First-principles data

According to PET-OMat-S (machine-learned potential), HfZr2GeO8 [Pmm2] has a volume of 11.3 Å³ per atom.

At the PBEsol level, Rh2Ni3Al10 intermetallic [P4/mmm] shows a volume of 15.6 Å³ per atom.

At the PET-OMat-S (machine-learned potential) level, Zn6SeS2Te3 [P31m] (biaxial ε∥ = -1.6%, (0001) plane) shows a volume of 24.8 Å³ per atom.

At the LDA level, 2H-WSe2 [P63/mmc] (-1.6% biaxial strain in the (0001) plane) shows a volume of 19.0 Å³ per atom. In experiments on unstrained WSe2 (P63/mmc), the volume is 20.15 Å³/atom (diffraction).

According to PBEsol, tantalum sulfide (Ta2S5) [Pbam] (at 3 GPa) has a volume of 23.2 Å³ per atom.

At the PBE level, RuNi2Ga [Fm-3m] (at 12 GPa) shows a volume of 11.9 Å³ per atom.

At the PBE level, cadmium zinc oxide (CdZnO2) [P4/mmm] shows a volume of 12.0 Å³ per atom.

According to PBEsol, Ti2RuSeS2 [C2] has a volume of 15.0 Å³ per atom.

According to SevenNet-l3i5 (machine-learned potential), strontium calcium zirconium oxide (SrCaZr2O6) [I-42m] (-2% axial strain in the [001] direction) has a volume of 13.9 Å³ per atom.

According to PET-OMat-S (machine-learned potential), copper platinum iron oxide (CuPt2FeO4) [C2/m] (remark: doubtful: it relaxed to a cell whose proportions differ from the given one's by over 8%) has a volume of 11.6 Å³ per atom.

According to optB88-vdW, Ga3Al3P5Sb [P3m1] has a volume of 22.2 Å³ per atom.

At the PBE+D3(BJ) level, As2Sb2S3Te3 [C2/m] shows a volume of 25.5 Å³ per atom.

At the rev-vdW-DF2 level, Sn4SSeTe2 [P2/m] (biaxial ε∥ = -3%, (001) plane) shows a volume of 29.3 Å³ per atom.

At the PBE level, rubidium sodium magnesium fluoride (Rb3NaMg4F12) [Im-3m] (biaxial ε∥ = +1.5%, (111) plane) shows a volume of 13.9 Å³ per atom.

According to CHGNet 0.3.0+D3(BJ) (machine-learned potential), AgCoO2 (silver cobalt oxide) [R-3m] (+0.75% axial strain in the [0001] direction) has a volume of 11.1 Å³ per atom.

At the optB86b-vdW level, ScBi2S4I [P4/mmm] shows a volume of 33.2 Å³ per atom.

At the PBE+D3(BJ) level, Sn4Se5S3 [Cm] (+1.5% uniaxial strain along [001]) shows a volume of 24.8 Å³ per atom.

At the PBE level, Au2AgPd intermetallic [P-6m2] shows a volume of 17.2 Å³ per atom.

According to PBEsol, barium lead titanium oxide (Ba2PbTi3O9) [P4/mmm] has a volume of 12.4 Å³ per atom.

According to PBE+D3, Hg3Bi2S2Cl8 [C2/m] has a volume of 27.5 Å³ per atom. In the lab, it shows a volume of 26.40 Å³/atom (293 K, diffraction).

At the r2SCAN level, CsCl-type TiCo shows a volume of 13.3 Å³ per atom.

According to SevenNet-0 (machine-learned potential), AlN (aluminum nitride) (+2.4% axial strain in the [0001] direction) has a volume of 10.8 Å³ per atom. When unstrained AlN (P63mc) is measured, the volume is 10.43 Å³/atom (diffraction).

According to RPBE, Cs2HfTiBr6 [P-3m1] has a volume of 35.3 Å³ per atom.

At the PET-OMat-S (machine-learned potential) level, CuAu-ordered Ga2AsSb [P-4m2] (biaxial ε∥ = +3%, (001) plane) shows a volume of 27.7 Å³ per atom.